Calculated properties

| Crystal | Symmetry | System | Theory | Remark | Result | measured |
|---|---|---|---|---|---|---|
| wurtzite AlP | P63mc | neutral H interstitial, 36-atom cell, P-rich | GGA-PBE | doubtful: it includes the strain energy of another functional's geometry | defect formation energy 2.23 eV | - |
| Si<sub>6</sub>SnGe<sub>5</sub> | P31m, trigonal | - | GGA-PBE | - | reciprocal of the direction-averaged inverse hole effective mass 0.162 m_e; modulus of rigidity (Hill average) 52.04 GPa; VRH Young's modulus 125.0 GPa; frequency of the highest optical mode at Γ in the computed cell 395.8 cm-1; Poisson's ratio ν<sub>H</sub> in the Hill approximation 0.201; theoretical Vickers hardness (H<sub>v</sub>, empirical model) 7.858 GPa | - |
| scandium orthoaluminate | R3c, rhombohedral | - | GGA-PBE | - | average high-frequency dielectric constant 4.208; n<sub>avg</sub> (long-wavelength limit, mean over directions) 2.051; birefringence (n<sub>e</sub> − n<sub>o</sub>) -0.061 | - |
| MoRu<sub>3</sub> (0001) surface | P6<sub>3</sub>/mmc, hexagonal | t<sub>film</sub> = 4.3 Å | r2SCAN meta-GGA | - | density of states within about 0.2 eV of the Fermi energy 1.080 states/eV per atom | - |
| HfSeTe | P-6m2 | Ta substituting for Hf (next to 6 Te), 12.5% Ta | rev-vdW-DF2 | - | density of states within about 0.4 eV of the Fermi energy 0.489 states/eV per atom | - |
| Pb<sub>2</sub>SeTe (11-20) surface | R-3m, rhombohedral | t<sub>film</sub> = 6.6 Å | BLYP | - | electron affinity 4.05 eV | - |
| LaSiGeTaO8 | I-4m2 | - | MACE-MPA-0 (machine-learned potential) | - | B<sub>0</sub> 162 GPa | - |
| zincblende zinc(II) sulfide (110) surface | - | t<sub>film</sub> = 3.8 Å | GGA-PBEsol | - | IP 6.08 eV | ionisation energy 7.5 eV ((110) face, photoemission) |
| Ge<sub>3</sub>Si<sub>2</sub>C<sub>3</sub> | P3m1, trigonal | - | GGA-PBEsol | - | density of states within about 0.2 eV of the Fermi energy 0.203 states/eV per atom | - |
| Ta<sub>2</sub>Se (100) surface | P4/nmm, tetragonal | t<sub>film</sub> = 5.0 Å | rev-vdW-DF2 | doubtful: it includes the strain energy of another functional's geometry | surface energy 1.93 J m-2 | - |
| Al5N3As2 | I-4m2 | (100) surface, 5.3 Å film | SevenNet-0 (machine-learned potential) | - | surface energy 0.86 J m-2 | - |
| Mg<sub>2</sub>PtAg (110) surface | P4/mmm, tetragonal | t<sub>film</sub> = 4.4 Å | GGA-PBEsol | - | mean NN distance 2.715 angstrom; film thickness t from the outermost nuclear positions 2.545 angstrom; smallest interatomic separation 2.670 angstrom | - |